Measurements on unstrained FeF2 (P42/mnm) find an ordered moment of 4 μB (for Fe, 23 K). According to r2SCAN, rutile FeF2 (space group P42/mnm) (on the lattice of MnF2) has a largest spin moment on one atom of 3.698 μB. According to PBE+U, Fe₄SrO₇ (space group #15) has a largest spin moment on one atom of 4.170 μB. At the PBE level, Y3Mn4Si4 (space group Immm) shows a largest spin moment on one atom of 2.490 μB. When FeSr2O3Cl (P4/nmm) is measured, the ordered moment is 3.929 μB (for Fe, 4 K, neutron powder diffraction). At the PBEsol level, FeSr₂O₃Cl (space group #129) shows a largest spin moment on one atom of 3.495 μB. According to PBE+U, Fe₃VAg₄O₈ (space group #1) has a largest spin moment on one atom of 4.300 μB. At the PBE+U level, NiCrIn₂O₆ (space group #14) shows a largest spin moment on one atom of 2.240 μB. At the r2SCAN level, Cr2GeO5 (space group Cmc21) shows a largest spin moment on one atom of 2.920 μB. At the PBE+U level, Fe₃TeO₆ (space group #148) shows a largest spin moment on one atom of 3.750 μB. At the PBE+U level, Ni₂CoK₃F₉ (space group #12) shows a largest spin moment on one atom of 2.800 μB. According to LDA, Sr2RuTiO6 (space group P4/mmm) (remark: doubtful) has a largest spin moment on one atom of 0.145 μB. At the PBEsol level, CrCaCl₅ (space group #15) shows a largest spin moment on one atom of 2.577 μB. According to r2SCAN, a 2D form of VSSe has a largest spin moment on one atom of 1.129 μB. According to r2SCAN, Li2MoCo3O8 (space group Cc) has a largest spin moment on one atom of 0.810 μB. In experiments on Sr2CuTeO6 (I4/m), the ordered moment is 0.69 μB (for Cu, at 1.5 K, by neutron diffraction). At the PBE level, double perovskite strontium copper tellurate shows a largest spin moment on one atom of 0.736 μB. At the RPBE level, Ni4TiPbO8 (space group F-43m) (remark: not the ground state) shows a largest spin moment on one atom of 1.512 μB. According to PBE+U, VTl₂I₆O₁₈ (space group #2) has a largest spin moment on one atom of 1.020 μB. At the LDA level, SnCoS₃ (space group #161) (FM spin arrangement) shows a largest spin moment on one atom of 0.001 μB. According to PBE, a 2D form of vanadium disulfide (VS₂) (uniaxial strain of -0.75% parallel to the shortest primitive vector) has a largest spin moment on one atom of 0.928 μB, an energy relative to the unstrained cell of 0.527 meV/atom and a uniaxial stress, positive in tension of -0.693 N/m. According to r2SCAN, VSiO₄ (space group #109) has a largest spin moment on one atom of 1.030 μB. At the PBEsol+U level, Li2MnF6 (space group P-31c) (+4.5% uniaxial strain along [0001], other dimensions held) shows a largest spin moment on one atom of 2.862 μB. According to PBE+U, TlCo₃O₄ (space group #87) has a largest spin moment on one atom of 2.600 μB. According to HSE06, Ru₂SrBaO₆ (space group #44) has a largest spin moment on one atom of 1.106 μB. According to PBEsol, MnCa₆N₅ (space group #193) (FM spin arrangement) has a largest spin moment on one atom of 1.718 μB. At the HSE03 level, Sn₂InCuO₆ (space group #25) (uniaxial strain ε = +2.4% along [001]) shows a largest spin moment on one atom of 0.091 μB.